Simulation summary

MACE-MPA-0+D3(BJ) (machine-learned potential) gives Mg$_{2}$Zn$_{2}$S$_{3}$Se (space group Amm2, orthorhombic) an E$_{f}$ of -1.11 eV/atom.

PBE gives a freestanding sheet of As$_{2}$Se$_{3}$ (arsenic selenide) (space group C2/m, monoclinic) (1 layer) (remark: doubtful: it includes the strain energy of another functional's geometry) an E$_{f}$ of -0.11 eV/atom.

PET-OMAD-S (machine-learned potential) predicts that SnSi$_{2}$CGe$_{2}$ (space group I$\bar{4}$m2, tetragonal) has an E$_{f}$ of 0.36 eV/atom.

PET-OMAD-S (machine-learned potential) gives GeC2Si7 (space group Cm) an E$_{f}$ of 0.14 eV/atom.

PET-OMat-S+D3(BJ) (machine-learned potential) predicts that a freestanding sheet of MoSTe (space group P$\bar{3}$m1, trigonal) (1 layer) has an E$_{f}$ of -0.48 eV/atom.

PBEsol predicts that AuCuSn2 (space group P-3m1) (remark: doubtful: it includes the strain energy of another functional's geometry) has an E$_{f}$ of -0.15 eV/atom.

PBE predicts that InGaAsP (space group Pmc2$_{1}$, orthorhombic) has an E$_{f}$ of -0.29 eV/atom.

r2SCAN gives In$_{2}$Ga$_{2}$AlAs$_{3}$P$_{2}$ (space group Cm, monoclinic) (remark: doubtful: it includes the strain energy of another functional's geometry) an E$_{f}$ of -0.46 eV/atom.

LAK predicts that Ag$_{2}$LiCl$_{2}$Br (space group P3m1, trigonal) (remark: doubtful: it includes the strain energy of another functional's geometry) has an E$_{f}$ of -1.15 eV/atom.

PBEsol predicts that RhNi4 (space group Immm) has an E$_{f}$ of 0.04 eV/atom.

revPBE predicts that Ta2Si (space group I4/mcm) (remark: doubtful: it includes the strain energy of another functional's geometry) has an E$_{f}$ of -0.51 eV/atom. Measurements on it find a formation enthalpy of -30 kcal/mol, or -0.434 eV/atom (298 K).

MACE-MPA-0 (machine-learned potential) gives Mn3Pd2Au (space group Cmmm) (remark: doubtful: it relaxed to a cell whose proportions differ from the given one's by over 8%) an E$_{f}$ of -0.17 eV/atom.

PBE+D4 predicts that wurtzite BP (space group P63mc) has an E$_{f}$ of -0.51 eV/atom. In the lab, BP (F-43m) shows a formation enthalpy of -115.5 kJ/mol, or -0.5984 eV/atom (298 K, fluorine combustion calorimetry).

PBE gives Ni$_{3}$PtGeSi$_{3}$ (space group Pm, monoclinic) an E$_{f}$ of -0.49 eV/atom.

PET-MAD-S 1.6+D3(BJ) (machine-learned potential) predicts that In$_{2}$SSe (space group Cm, monoclinic) has an E$_{f}$ of -0.71 eV/atom.

PBE predicts that HfZrSi2O8 (space group I-4m2) has an E$_{f}$ of -3.13 eV/atom.